Crystal  Symmetry  System  Method  Calculated band gap [eV]  observed
ZnSiP2  Pna21  +1.5% uniaxial strain along [100], other dimensions held  HSE06  2.31  ZnSiP2 (chalcopyrite, I-42d): band gap 2.1 eV (earlier experiments on single crystals)